DFT (r2SCAN) predicts that orthorhombic Re3CrB2 (Cmmm) has a cell volume per atom of 11.1 Å3/atom.
r²SCAN+U gives orthorhombic CoLiP3O9 (P212121) a cell volume per atom of 11.2 Å3/atom.
DFT (r2SCAN) predicts that hexagonal Tc3U3Th4 (P63mc) (without spin polarization) has a cell volume per atom of 24.9 Å3/atom.
DFT (r2SCAN) gives MgS (Cmcm) a cell volume per atom of 18.6 Å3/atom. In experiments on MgS (Fm-3m), the volume is 17.61 Å³/atom (diffraction).
DFT (r2SCAN) predicts that tetragonal Ga9Ru5Gd2 (I4/mmm) has a cell volume per atom of 15.9 Å3/atom.
r²SCAN+U predicts that trigonal Mn3Cs2Br8 (P-3m1) has a cell volume per atom of 40.5 Å3/atom.
r²SCAN+U gives orthorhombic Mn2Cs7F11 (Cmmm) a cell volume per atom of 22.6 Å3/atom.
r²SCAN+rVV10 predicts that LiCuBr4 (P-1) has a cell volume per atom of 24.4 Å3/atom.
DFT-PBE predicts that orthorhombic FeTcMoB2 (Cmmm) has a cell volume per atom of 10.3 Å3/atom.
r²SCAN+rVV10 gives CuRhP2S6 (P-31c) a cell volume per atom of 18.9 Å3/atom.
DFT (r2SCAN) predicts that tetragonal W8V (I4/mmm) has a cell volume per atom of 15.6 Å3/atom.
hybrid DFT (HSE06) predicts that monoclinic LiKS2O7 (C2) has a cell volume per atom of 16.1 Å3/atom.
DFT-PBE predicts that orthorhombic AlLuSi (Cmcm) has a cell volume per atom of 18.6 Å3/atom.
r²SCAN+rVV10 predicts that orthorhombic YGdSe2S (Cmcm) has a cell volume per atom of 24.7 Å3/atom.
DFT (r2SCAN) gives orthorhombic Cu2CsI2Br (Cmcm) a cell volume per atom of 33.9 Å3/atom.
DFT (r2SCAN) predicts that hexagonal CoFe3YB (P6/mmm) has a cell volume per atom of 13.2 Å3/atom.
r²SCAN+U gives WMoI2Br4 (Pmma) a cell volume per atom of 35.9 Å3/atom.
r²SCAN+U predicts that TaMo2O6 (P42nm) has a cell volume per atom of 11.8 Å3/atom.
r²SCAN+rVV10 predicts that rhombohedral InAgS2 (R-3m) has a cell volume per atom of 19.6 Å3/atom. As measured, it has a volume of 19.76 Å³/atom (diffraction).
r²SCAN+U gives monoclinic FeP2O7 (P21) a cell volume per atom of 13.5 Å3/atom.
DFT (r2SCAN) gives tetragonal SnCa4LiGe2 (I4/mcm) a cell volume per atom of 27.7 Å3/atom.
r²SCAN+rVV10 predicts that tetragonal Hg3MgSe4 (I-42m) has a cell volume per atom of 28.2 Å3/atom.
DFT-PBE gives monoclinic Be2Ca2SiN4 (P21) (without spin polarization) a cell volume per atom of 11.1 Å3/atom.
r²SCAN+rVV10 gives monoclinic VNbO3F3 (C2) a cell volume per atom of 17.4 Å3/atom.